Computed values

Task: estimate the PBEsol result for Hg$_{7}$S$_{2}$Te$_{5}$ (R3m) (at p = 2 GPa).
Answer: cell volume per atom 30.6 Å^3/atom

Task: estimate the r2SCAN result for Cu$_{2}$LiF$_{4}$ (Fd-3m).
Answer: cell volume per atom 11.3 Å^3/atom

Task: estimate the TM result for TaPt4S7Se3 (P3m1).
Answer: DOS near E$_{F}$ (about ±0.4 eV) 0.202 states/eV per atom

Q: What does PBEsol give for HgMnBr$_{2}$ (C2/m)?
A: The ⟨d$_{NN}$⟩ (Br site, 3-fold coordination) is 2.645 Å.

Q: What does HSE06+D3 give for C$_{16}$H$_{11}$BrO (P2$_{1}$/c) (at p = 3 GPa)?
A: The cell volume per atom is 9.0 Å^3/atom.
Experimentally, C16H11BrO (P21/c) at ambient pressure has a volume of 10.64 Å³/atom (153 K, diffraction).

Q: What does HSE06 give for CaB$_{2}$O$_{3}$F$_{2}$ (P31m) (keeping the SrB$_{2}$O$_{3}$F$_{2}$ lattice)?
A: The average nearest-neighbor distance is 1.574 Å and the ⟨d$_{NN}$⟩ (Ca site, 9-fold coordination) is 2.660 Å.

Q: What does rev-vdW-DF2 give for diantimony trioxide (P2$_{1}$/c)?
A: The smallest separation between any antimony atom and another atom is 1.984 Å.

Q: What does r2SCAN-L give for Rh$_{4}$TiMg$_{3}$ (P4/mmm) (+2.4% uniaxial deformation along [001]) (remark: doubtful)?
A: The energy relative to the unstrained structure is 2.661 meV/atom.